Formula & Space group & experimental value & Functional & Volume [Å³/atom] \\
\hline
Rb2TeO2F4 & C2/m & - & HSE06 & 17.7 \\
YP5 & No. 11 & - & r2SCAN+rVV10 & 20.2 \\
MnFe6Ge6 & No. 191 & - & MACE-MPA-0 (machine-learned potential) & 13.5 \\
Ruddlesden-Popper Sr2TiO4 & - & volume = 13.58 Å³/atom (diffraction) & PBEsol & 13.4 \\
NiCu3 & No. 187 & - & PET-OMat-S (machine-learned potential) & 11.5 \\
SnGeO4 & No. 47 & - & MACE-MPA-0+D3(BJ) (machine-learned potential) & 11.1 \\
YScAu2Ga2 & No. 164 & - & r²SCAN & 19.6 \\
TiPt6Ga & No. 123 & - & r²SCAN & 15.0 \\
SiC2N4 & Pn-3m & - & SCAN+rVV10 & 20.8 \\
Fe3Co3Ni & No. 107 & - & PET-OMat-S (machine-learned potential) & 11.2 \\
AgBr3 & No. 166 & - & PET-OMAD-S (machine-learned potential) & 30.3 \\
Mg2Hf2Pt3 & R-3m & - & PBEsol & 18.7 \\
Cu4In3Sn3Sb2 & No. 8 & - & PBEsol & 21.5 \\
CdHgS2 & Pmc21 & - & HSE06 & 25.7 \\
AgAuIn2Te8 & P-1 & - & HSE12s & 30.9 \\
MnV4PtC2 & Immm & - & r²SCAN & 11.1 \\
BiSb7S12 & Pm & - & PET-OMAD-S+D3(BJ) (machine-learned potential) & 21.9 \\
rocksaline MgMoN2 & - & volume = 9.68 Å³/atom (298 K, diffraction) & PBEsol & 9.6 \\
Pd2PTe3 & No. 164 & - & MACE-MPA-0 (machine-learned potential) & 24.3 \\
In2Ga2S3Se3 & No. 5 & - & PBEsol & 21.6 \\
LaY3Ru4Pb4Si4 & Cm & - & PET-OMat-S (machine-learned potential) & 21.7 \\
Pb2GeTe3 & C2/m & - & r²SCAN & 32.2 \\
Ti4HfGe3 & No. 140 & - & PBEsol & 16.3 \\
Li4CaSc3 & No. 65 & - & r²SCAN & 23.5 \\